{"formula": "Ti2NbCN2", "sg": "No. 71", "xc": "DFT (PBEsol)", "lattice constant a [Å]": 3.029, "lattice constant b [Å]": 4.295, "lattice constant c [Å]": 9.138, "density [g/cm³]": 6.388, "mean distance to the nearest neighbour [Å]": 2.131}
{"formula": "SrNiSnH", "sg": "No. 129", "xc": "vdW-DF2", "remark": "doubtful: it includes the strain energy of another functional's geometry", "formation energy [eV per atom]": -0.40}
{"formula": "TaNbO5", "sg": "No. 107", "case": "under an applied pressure of 2 GPa", "xc": "PET-OMAD-S (machine-learned potential)", "volume [Å³ per atom]": 18.6}
{"formula": "MgCo2O4 (magnesium cobaltite)", "sg": "No. 59", "xc": "DFT (r2SCAN)", "shear modulus (Hill average) [GPa]": 55.68, "Young's modulus (Hill average) [GPa]": 151.1, "Poisson's ratio (Hill average)": 0.357, "longitudinal speed of sound in a polycrystal [km/s]": 6.966, "transverse speed of sound in a polycrystal [km/s]": 3.284}
{"formula": "TaNbC2", "sg": "No. 166", "xc": "SCAN", "density of states within about 0.2 eV of the Fermi level [states/eV per atom]": 0.356}
{"formula": "theta-dinickel silicide", "sg": "No. 194", "xc": "DFT (PBE)", "volume [Å³ per atom]": 11.0, "experiment": "volume = 10.51 Å³/atom (diffraction)"}
{"formula": "SnGe3", "sg": "No. 186", "xc": "MACE-MPA-0 (machine-learned potential)", "lowest optical phonon at the zone centre (negative if imaginary) [cm⁻¹]": 42.50}
{"formula": "Y6ScInN8", "sg": "No. 166", "case": "ε_biax = -3% in the (10-10) plane, all other strains zero", "xc": "DFT (LDA)", "calculated band gap [eV]": 0.15}
{"formula": "MoVSe4", "sg": "No. 65", "xc": "vdW-DF", "magnetic moment [μB per atom]": 0.12}
{"formula": "AuAgAl", "sg": "R3m", "xc": "PET-OMAD-S (machine-learned potential)", "bulk modulus [GPa]": 109}
{"formula": "BaSrTiHfO6", "sg": "No. 82", "case": "ε_biax = +2% in the (110) plane, all other strains zero", "xc": "hybrid DFT (HSE06)", "calculated band gap [eV]": 3.95}
{"formula": "TiTaNbAl9", "sg": "No. 42", "xc": "DFT (r2SCAN)", "density of states within about 0.4 eV of the Fermi level [states/eV per atom]": 0.252}